DFT results

Within DFT-HSE06, the CdHg4S5(100) surface (No. 44) (8.3 Å film) is found to have a calculated bandgap of 1.74 eV.
the MgZnO2(010) surface (No. 26) (5.7 Å film) was studied in HSE06@PBE, where its calculated bandgap equals 4.06 eV. In experiments on MgZnO2 (alloy, P63mc), the band gap is 4.5 eV (film).